Formula  Symmetry  System  experiment  Theory  Remark  Result
Nb3MoAl2C2  P3m1, #156  -  -  WC  -  mean atomic volume 14.0 Å^3/atom
Ca2AuSb  P4/mmm, #123  -  -  AM05  -  ΔE_f -0.85 eV/atom
Cu2CdSiSe2Te2  Fmm2  -  -  hybrid DFT (HSE06)  -  calculated minimum direct band gap 1.194 eV; hole effective mass m_h* harmonically averaged over directions 0.305 m0
wurtzite-derived Mg2PN3  -  -  volume 10.87 Å³/atom (diffraction)  BLYP  -  mean atomic volume 11.2 Å^3/atom
IrCu2Al4  Cmmm, #65  -  -  DFT-LDA  -  ΔE_f -0.49 eV/atom
Ti2VSi2Ge  Cmmm  -  -  HSE03  -  calculated bandgap energy 0.00 eV
B6P2AsSb3  P3m1, #156  -1.6% isotropic strain within the (10-10) plane  -  DFT (PBEsol)  without LO-TO splitting  highest Γ-point phonon frequency 776 cm⁻¹
L21 YAu2In  -  -  -  SCAN  -  calculated bandgap energy 0.00 eV